Computed values

* RbSn2As2 in C2/m: r²SCAN+rVV10 formation energy -0.3 eV/atom
* Ba5Ag6C32 in P2/m: r²SCAN+rVV10 formation energy -0.1 eV/atom
* YCuOTe in P4/nmm: DFT-r2SCAN formation energy -2.0 eV/atom
* fct FePt: DFT-r2SCAN formation energy -0.3 eV/atom; vs expt.: formation enthalpy -45.9 kJ/mol (give or take 0.02)
* BaSrSF2 in P3m1: DFT-r2SCAN formation energy -3.5 eV/atom
* CsTi2Ir8Sb2 in Amm2: DFT-r2SCAN formation energy -0.2 eV/atom
* CsTlGa2S4 in C2/c: DFT-r2SCAN formation energy -1.0 eV/atom
* Hf3Nb2Sb3 in P4/mmm: DFT-r2SCAN formation energy -0.5 eV/atom
* Pt2Si3 in Pnma: DFT-r2SCAN formation energy -0.5 eV/atom
* NdRuGe in P4/nmm: DFT-r2SCAN formation energy -0.7 eV/atom
* Nb14BeAl6C7 in P6_3/m: DFT-PBEsol formation energy -0.5 eV/atom
* BaCu2SnS4 in P3_121: DFT-HSE06 formation energy -1.0 eV/atom